Computed values

When La₂Al [I4/mcm] is calculated with anisotropic Eliashberg theory in PBEsol, the superconducting critical temperature Tc (anisotropic Migdal–Eliashberg) is 5.8 K. We ran DFT (r2SCAN) on Li2Pt3 [R-3m] and found that its enthalpy of formation is -0.52 eV atom⁻¹. We ran r2SCAN+U on La₂CoGaO₆ [R3̄] and found that its shear elastic modulus is 73 GPa and its elastic modulus (E) is 195 GPa. We ran HSE06+D3 on CuScTe₂ [P2/m] and found that its computed bandgap is 0.31 eV. When wakefieldite (YVO₄) is calculated with r2SCAN+rVV10, the static dielectric constant κ is 10.9. In the lab, it shows a static permittivity of 9.9 (polycrystal, microwave dielectric measurement). We ran DFT (r2SCAN) on YNi₄P₂ [P4₂/mnm] and found that its density ρ is 7.19 g/cc, its decomposition energy (negative if stable) is 9 meV per atom, its cohesive energy (E_coh) is 5.07 eV atom⁻¹ and its density of states at the Fermi level is 0.72 per eV per atom. We ran r2SCAN+rVV10 on Cs2K4HgS3 [R3m] and found that its enthalpy of formation is -1.07 eV atom⁻¹. We ran Boltzmann equation in r2SCAN+D4 on NbOI₂ [Pmn2₁] (temperature: 300) and found that its orientation-averaged phonon thermal conductivity at 300 K from r²SCAN Boltzmann transport calculations is 10.20 W/(m·K). We ran DFT (r2SCAN) on CuTl₂ [Fm3̄m] (no spin) and found that its density ρ is 11.15 g/cc, its cohesive energy (E_coh) is 2.48 eV atom⁻¹ and its density of states at the Fermi level is 0.366 per eV per atom. We ran hybrid DFT (HSE06) on CuScO₂ [R3̄m] and found that its enthalpy of formation is -2.27 eV atom⁻¹. We ran DFT (r2SCAN) on TlBiS₂ [Fd3̄m] and found that its V/N is 27.0 Å3/atom. Experiment gives TlBiS2 (R-3m) a volume of 26.59 Å³/atom (295 K, diffraction). We ran DFT (r2SCAN) on LuAgSe2 [P-421m] and found that its density ρ is 7.79 g/cc, its decomposition energy (negative if stable) is 5 meV per atom and its cohesive energy (E_coh) is 4.42 eV atom⁻¹. Measurements on LuAgSe2 (orthorhombic, AgErSe2 type, P212121) find a density of 7.64 g/cm³ (X-ray density). We ran r2SCAN+rVV10 on stannite Cu₂CdSiTe₄ [I4̄2m] and found that its density ρ is 5.86 g/cc, its decomposition energy (negative if stable) is 6 meV per atom and its cohesive energy (E_coh) is 3.26 eV atom⁻¹. Experimentally, it has a density of 5.86 g/cm³ (stannite, 300 K, X-ray). When PbI₂ [C2/m] is calculated with hybrid DFT (HSE06), the computed bandgap is 2.73 eV. In experiments on PbI2 (hexagonal, P-3m1), the band gap is 2.32 eV (298 K). We ran DFT (r2SCAN) on Ti₂InN [R3̄m] and found that its enthalpy of formation is -1.17 eV atom⁻¹. We ran DFT (r2SCAN) on Tc₆Sn₂Sb₃As₉ [C2] and found that its electronic dielectric constant is 24.45.